barium bismuth indium selenide Ba2BiInSe5 (space group Cmc21, no. 36), lattice parameters and atomic positions from r2SCAN+rVV10; HLE17; calculated minimum direct band gap: 1.67 eV
spinel zinc cobaltite; DFT (LDA); calculated minimum direct band gap: 0.67 eV; vs experimental value: ZnCo2O4 (Fd-3m): band gap 1.3 eV (film, x-ray photoemission and absorption with optical spectroscopy)
rhenium silicide Re4Si7 (space group Cm, no. 8); B3LYP; calculated minimum direct band gap: 0.99 eV; vs experimental value: ReSi1.75 (alloy, triclinic, P1): smallest direct gap 0.36 eV (298 K, optical measurements)
orthorhombic perovskite silver niobium oxide (space group Pbcm, no. 57), single point on the r2SCAN geometry; HSE06 with spin-orbit coupling; calculated minimum direct band gap: 3.14 eV; vs experimental value: band gap 2.8 eV (polycrystal, UV-vis absorption)
zinc-blende aluminum arsenide (space group F-43m, no. 216); hybrid DFT (HSE06); calculated minimum direct band gap: 2.81 eV; vs experimental value: smallest direct gap 3.0 eV (zincblende)
potassium sodium tin selenide K3NaSn3Se8 (space group P4/nbm, no. 125), lattice parameters and atomic positions from r2SCAN+rVV10; G0W0@r2SCAN; calculated minimum direct band gap: 2.95 eV
calcium zinc phosphide CaZn2P2 (space group P-3m1, no. 164), single point on the r2SCAN geometry; HLE17; calculated minimum direct band gap: 1.70 eV
palladium thiophosphate (space group P-3m1, no. 164), lattice parameters and atomic positions from r2SCAN+rVV10; r2SCANh; calculated minimum direct band gap: 2.56 eV
thorium selenide Th2Se5 (space group Pbcn, no. 60), single point on the r2SCAN geometry; HSE06 with spin-orbit coupling; calculated minimum direct band gap: 1.40 eV
barium chromate(V) (space group R-3m, no. 166); HSEsol; calculated minimum direct band gap: 2.07 eV
claudetite (As2O3) (space group P21/c), on the r2SCAN+rVV10 structure; evGW0; calculated minimum direct band gap: 6.39 eV; vs experimental value: band gap 4.0 eV (monoclinic)
ferroselite (iron diselenide); HSEsol; calculated minimum direct band gap: 2.46 eV
Bi2I4O13 (space group P212121), on the r2SCAN structure; HISS; calculated minimum direct band gap: 5.08 eV
rock-salt europium(II) selenide; r2SCANh; calculated minimum direct band gap: 0.51 eV
orthorhombic BeSiN2 (space group Pna21); vdW-DF3-opt2; calculated minimum direct band gap: 5.28 eV
orthorhombic palladium diselenide (space group Pbca, no. 61); B3LYP (remark: it relaxed far from the starting structure); calculated minimum direct band gap: 2.62 eV